DFT results

SrScPt2In (I-4m2), point defect C_i^{0}, 25-atom cell, from the pure elements | hybrid DFT (HSE06) (remark: doubtful: it includes the strain energy of another functional's geometry) | defect formation energy: 1.7 eV
VMoMn2Co12 (Imm2) | MACE-MPA-0 (machine-learned potential) | transverse speed of sound in a polycrystal: 3.249 km/s | elastic Debye temperature: 480.2 K
Ge11Si (Pm), point defect P_Si, 1 in 4 | hybrid DFT (HSE06) | calculated widest gap near the Fermi level: 0.695 eV | calculated gap between filled and empty levels: 0.000 eV
SrB6 (strontium boride) (Pm-3m), (110) surface, 8.9 Å film | hybrid DFT (HSE06) | calculated band gap: 0.0 eV; vs expt.: bulk SrB6 (cubic hexaboride, Pm-3m): band gap = 1.15 eV (single crystal, ARPES)
Sr3HfFeRuO9 (P3m1) | DFT (PBEsol) | volume: 12 Å³/atom
La3Bi2Te (001) (Immm), 13.8 Å film | DFT (r2SCAN) | work function: 3.3 eV
CaHfS3 (Pnma) | DFT (r2SCAN) | energy of formation: -2.1 eV/atom
LaScGa6 (P4/mmm) | DFT (r2SCAN) | lattice constant a: 4.284 Å | lattice constant c: 8.497 Å
RbCuC2 (P4/mmm), (110) surface, 12.6 Å film | DFT (PBEsol) | surface energy: 0.1 J/m2
ScZr2Zn3 (110) (P4/mmm), 9.3 Å film | DFT (r2SCAN) | mean distance to the nearest neighbour: 2.820 Å | distance between the film's outermost nuclei: 7.285 Å | shortest distance between two atoms: 2.807 Å
MnFe2Al3 (101) (P4/mmm), 5.4 Å film | PBEsol+SOC | calculated band gap: 0.0 eV
LaYOs4 (F-43m) | TM | density of states within about 0.4 eV of the Fermi level: 1.103 states/eV per atom
Nb2Co3Ir3 (Fmmm) | DFT (PBEsol) | density of states within about 0.4 eV of the Fermi level: 0.767 states/eV per atom | highest zone-centre vibration of the computed cell: 249.2 cm⁻¹ | energy of mixing from NbIr3 and NbCo3 in the Pm-3m structure: 17.01 meV/atom
NbW3Mo8 (Cmmm), (010) surface, 9.4 Å film | r2SCAN+SOC | density of states within about 0.2 eV of the Fermi level: 0.675 states/eV per atom
Nb2AlC MAX phase (P63/mmc), Ni substituting for Al, 1 in 8 | mBEEF (remark: doubtful: it includes the strain energy of another functional's geometry) | substitution energy: 1.5 eV
YScCS (P63mc), (11-20) surface, 7.1 Å film | DFT (r2SCAN) | ionization energy: 3.7 eV
Pd5Au7 (100) (C2/m), 12.8 Å film | rev-vdW-DF2 | calculated band gap: 0.0 eV
Co5Te6 (10-11) (R-3), 5.4 Å film | hybrid DFT (HSE06) | calculated band gap: 0.0 eV
SrAs2SeS3 (P1) | DFT (r2SCAN) | volume: 28 Å³/atom
Cu5In (100) (Cmmm), 5.7 Å film | hybrid DFT (HSE06) | calculated band gap: 0.0 eV
TiMn4Ga (F-43m) | vdW-DF2 | density of states within about 0.4 eV of the Fermi level: 1.299 states/eV per atom
NaTaN2 (I-42d) | DFT (LDA) | mean electron mass: 0.71 m_e
chalcopyrite ZnSnAs2 (I-42d), Pt substituting for Sn, 1 in 8 | hybrid DFT (HSE06) (remark: doubtful) | substitution energy: 1.4 eV
Ta3VN4 (P-6m2), point defect N_i^{0}, 32-atom cell, from the pure elements | DFT (PBEsol) | defect formation energy: 4.1 eV
Ag2ZnGeTe4 (I-42m), point defect Zn_Ge^{0}, 32-atom cell, from the pure elements | r2SCAN+SOC (remark: doubtful: it includes the strain energy of another functional's geometry) | defect formation energy: -0.5 eV
L10 AuCu (P4/mmm), point defect Lu_Au, 1 in 16 | DFT (PBEsol) | lattice constant c: 3.458 Å | mean distance from the doped site to its 12 nearest neighbours: 2.802 Å | change in volume per atom: 1.436 %
Sr2AuAl7 (P4mm), point defect Ni_Al (site 1 of 5), 1 in 28 | DFT (r2SCAN) | lattice constant a: 4.329 Å | lattice constant c: 11.45 Å | mean distance from the doped site to its 5 nearest neighbours: 2.491 Å | change in volume per atom: -1.092 %
Au7Ag5 (C2/m), point defect In_Ag (next to 5 Ag and 7 Au), 1 in 15 | DFT (LDA) (remark: doubtful) | density of states within about 0.4 eV of the Fermi level: 0.245 states/eV per atom
ordered Mg0.5Cd0.25Zn0.25O (Pm), point defect Vac_O^{0} (site 6 of 8), 64-atom cell | hybrid DFT (HSE06) | mean outward shift of the defect site's first shell of neighbours: -0.026 Å | largest shift of a host atom: 0.458 Å
Pt2Pd7 (P-62m), neutral Pt vacancy, 27-atom cell | DFT (r2SCAN) | density of states within about 0.4 eV of the Fermi level: 1.574 states/eV per atom
LaIn, (110) surface slab, about 14 Å thick, with Cd for the outermost In | hybrid DFT (HSE06) | work function: 3.1 eV
ordered Mo1.5W1.5Al4 (Amm2) | DFT (r2SCAN) | density of states within about 0.4 eV of the Fermi level: 0.611 states/eV per atom